First-principles data

At the PET-MAD, in a cluster expansion on structures that the potential relaxed and DFT didn't level, Al₅GeNa (P4/nmm) (pair: Al Ge) shows an antisite concentration at 1000 K from a cluster expansion fitted to a machine-learned potential of 0.1 % and an energy of ordering from the cluster expansion of a machine-learned force field of 143 meV atom⁻¹. At the r2SCAN+rVV10, averaged at 300 K level, Zn₂P₂S₆ (zinc phosphorus trisulfide) (C2/m) shows a mean hole effective mass mh* of 0.753 m_e. At the PBEsol level, Li7Ba2Zn (Imm2) shows a ΔEf of 0.01 eV atom⁻¹. According to PBEsol, Reuss's bound at 300 K, PRhY (P6₃/mmc) has a PBEsol Reuss bulk modulus KR at room temperature of 123 GPa. At the r²SCAN level, CaCs₂F₆Sn (Fm3̄m) shows a ΔEf of -3.15 eV atom⁻¹. At the r²SCAN level, pyrochlore Sc2Si2O7 (Fd-3m) (remark: without LO-TO splitting) shows a highest Γ-point phonon frequency of 879 1/cm. At the LDA level, B₂IrOs (P6̄m2) shows a 1/α at 30.4 nm (TDDFT) of 18.4 nm, a 1/α at 58.4 nm (TDDFT) of 4.4 nm, a R(30.4 nm) from TDDFT of 2.08 % and a R(58.4 nm) from TDDFT of 42.1 %. At the r²SCAN level, CoSbTe (Pmn2₁) shows a ρ of 8.16 g/cc, a cohesive energy Ec of 3.36 eV atom⁻¹ and a Fermi-level density of states of 0.225 per eV per atom. Measurements on CoSbTe (marcasite type, Pnnm) find a density of 8.11 g/cm³ (298 K, X-ray density). According to PBEsol, Th2SnO2 (I4/mmm) has a mean atomic volume of 20.1 Å^3/atom. According to r2SCAN+rVV10, SbO(PO4) (C2/c) has a mean atomic volume of 12.3 Å^3/atom. In experiments on it, the volume is 12.35 Å³/atom (diffraction). According to r²SCAN, BaF₈Sc₂ (Amm2) has a mean atomic volume of 18.5 Å^3/atom. According to r2SCAN+rVV10, CaPbSr (Pnma) has a mean atomic volume of 35.1 Å^3/atom. Measurements on it find a volume of 35.84 Å³/atom (diffraction). According to r2SCAN+rVV10, KPSr (Pnma) has a dimensionless Fröhlich parameter α (electrons) of 1.08, an electron Fröhlich polaron binding energy E_pol of 31.9 meV, a hole Fröhlich coupling constant α of 2.61, a large-polaron binding energy Ep (holes) of 78.6 meV, a ⟨ħω_LO⟩ of 29 meV and an ε_static (polaron model input) of 10.9. At the r2SCAN+D4 level, F₆Hg₃SiTe₂ (P3̄m1) shows a ΔEf of -1.97 eV atom⁻¹. At the r²SCAN level, BiInS₄Tl₂ (Imma) shows a calculated bandgap energy of 0.19 eV. At the HSE06 level, Cs2PdCl4 (P4/mmm) shows a calculated bandgap energy of 3.36 eV.